Simulation summary

chalcopyrite AgInSe$_{2}$ in No. 122 / PBEsol / volume: 27.3 Å^3/atom; vs lab value: volume 27.00 Å³/atom (diffraction)